Computed values

Ti3Mo2Cu [P4/mmm] was studied in HISS, where its near-Fermi-level density of states (DOS, window half-width ≈ 0.2 eV) equals 0.721 states/eV per atom, its elastic constant C11 equals 223.2 GPa, its elastic constant C12 equals 129.7 GPa, its elastic constant C13 equals 106.3 GPa, its elastic constant C33 equals 231.9 GPa and its elastic constant C44 equals -227.7 GPa. V2Nb2C3 [C2/m] was studied in GAM, where its near-Fermi-level density of states (DOS, window half-width ≈ 0.2 eV) equals 0.478 states/eV per atom. Within r²SCAN, Ni3Cu7 [C2/m] (+2% biaxial strain in the (010) plane) is found to have a longest Ni–X distance (X = first-shell neighbor) of 2.570 Å and a strain perpendicular to the (010) plane of -2.872 %. Within r2SCAN+D3(BJ), AsOFCl2 [P21/c] (at 2 GPa) (remark: doubtful) is found to have a directionally averaged hole effective mass (harmonic mean) of 4.586 m_0. Within HSE06, FeNiCu2 [I-4m2] (remark: doubtful: it includes the strain energy of another functional's geometry) is found to have a formation enthalpy of 0.1 eV atom⁻¹. Within rev-vdW-DF2, 1T-tantalum diselenide is found to have an elastic constant C13 of 15.06 GPa, an elastic constant C33 of 48.93 GPa, an elastic constant C44 of 17.06 GPa and a Poisson's ratio (Hill) of 0.210. CsLiZnTe2 [I-4m2] was studied in WC, where its formation enthalpy equals -0.9 eV atom⁻¹. Within MACE-MPA-0 (machine-learned potential), Na2Nb2Se3Te [P3m1] is found to have an elastic constant C44 of 29.67 GPa, a Poisson's ratio (Hill) of 0.260, a polycrystalline P-wave velocity of 4.538 km/s, a transverse wave speed cT in a polycrystalline solid of 2.586 km/s and a ΘD (elastic) of 306.3 K. TiAl3-type VPt3 (spins ferromagnetic) was studied in WC, where its magnetic moment per atom equals 0.1 μB per atom. As measured, VPt3 (I4/mmm) has a saturation moment per atom of 0.025 μB (4.2 K, high-field magnetization to 150 kOe). Within r²SCAN, LuZn2SbO6 [R3] is found to have a directionally averaged hole effective mass (harmonic mean) of 2.596 m_0. Within MACE-MPA-0 (machine-learned potential), Ag4In [R-3m] is found to have a volume per atom of 19 Å^3/atom. Within r²SCAN, Cd5Se4Te [R3m] (+1% biaxial strain in the (11-20) plane) is found to have an energy difference ΔE with respect to the unstrained lattice of 1.180 meV/atom and a mean in-plane stress (negative in compression) of 0.751 GPa.